SiGe3O8 [#5], Si-site Al, 1 in 4 by DFT-PBEsol => ΔE_sub 2.8 eV
GaAs by DFT-PBE => K0 60 GPa; vs measured: bulk modulus 74.8 GPa
BaSr2Ti3O9 [P-3m1], neutral Ti vacancy (site 1 of 2), 30-atom cell, from the pure elements by DFT (r2SCAN) => formation energy E_f 15.8 eV
(010) Al2Ga3AsSb4 surface [#8], 6.4 Å film by SCAN (remark: doubtful: it includes the strain energy of another functional's geometry) => γ_surf 0.7 J/m²
Al3NiCoIr [#99], neutral missing Co atom, 24-atom cell by DFT-PBEsol => average outward relaxation of the first-neighbor shell around the defect -0.021 angstrom, displacement d_max of the most displaced host atom 0.071 angstrom
(110) NiPd2Co surface [#47], 8.5 Å film by EAM (force field) => γ_surf 1.6 J/m²
ZrS2, S-site As in a sheet, under +1% of biaxial strain in its plane, 12.5% As by hybrid DFT (HSE06) (remark: doubtful) => electron work function 6.6 eV
NiSbS [P213] by optB88-vdW => average DOS within approximately ±0.4 eV of the Fermi level 0.433 states/eV per atom
(010) marcasite-type OsP2 surface, 5.9 Å film by WC => electron affinity (EA) 4.9 eV
TiMg7 [#187], Mg-site Li (site 1 of 3), 1 in 21 by BLYP (remark: doubtful: it includes the strain energy of another functional's geometry) => ΔE_sub 0.0 eV
Al3Ga2AsSb4 [#8], neutral As-on-Al antisite defect (site 2 of 3), 30-atom cell, from the pure elements by DFT-PBE (remark: doubtful: it includes the strain energy of another functional's geometry) => formation energy E_f 1.5 eV
tolbachite (CuCl2) [C2/m], sheet, 3 layers by DFT-PBE => magnetic moment 0.3 μ_B/atom
(100) Zn4CdSTe4 surface [#44], 4.3 Å film by DFT-PBE => average nearest-neighbor distance ⟨dNN⟩ 2.499 angstrom, distance between the top and bottom atomic planes of the slab 3.338 angstrom, minimum interatomic distance 2.308 angstrom
Gd4Lu3ScO12 [P-1] by hybrid DFT (HSE06) => calculated band gap 6.0 eV
Co2Ta9S6 [#189] by DFT (r2SCAN) => average DOS within approximately ±0.4 eV of the Fermi level 0.478 states/eV per atom
BiSn5Na2 [#139] by DFT-PBEsol => average DOS within approximately ±0.4 eV of the Fermi level 0.427 states/eV per atom
zinc-blende InP [F-43m], (110) surface, 10.5 Å film by HSE06@PBE => calculated minimum direct energy gap 1.624 eV; vs measured: bulk InP (cubic (-43m), F-43m): band gap 1.35 eV
(001) Li4NH surface [#88], 9.8 Å film by HSE06@PBE => calculated band gap 1.9 eV
CdZnSSe [Pmc21] by DFT (r2SCAN) => calculated minimum direct energy gap 1.510 eV; vs measured: Cd0.5Zn0.5S0.5Se0.5 (wurtzite, P63mc): band gap 2.45 eV (film, 300 K, optical transmission)
AlLiS2 [#156] by revPBE+D3(BJ) => calculated largest energy gap near the Fermi level 1.657 eV, calculated highest occupied to lowest unoccupied eigenvalue gap 1.657 eV
CaCrO4 [I41/amd], (110) surface, 10.4 Å film by DFT-PBE (remark: doubtful) => ionization energy 7.5 eV
zinc-blende FeN [F-43m], (110) surface, 4.4 Å film by RPBE (remark: doubtful) => calculated band gap 0.0 eV
Al2NP [#156], Al-site Zn (3-fold site), 1 in 18 by MACE-MPA-0 (machine-learned potential) => ΔE_sub 1.2 eV
(001) CuCo surface [#10], 12.1 Å film by DFT-PBE => average DOS within approximately ±0.2 eV of the Fermi level 0.891 states/eV per atom, electron spin polarization in an energy window around EF -63.89 %, maximum atom-resolved spin moment 1.662 μ_B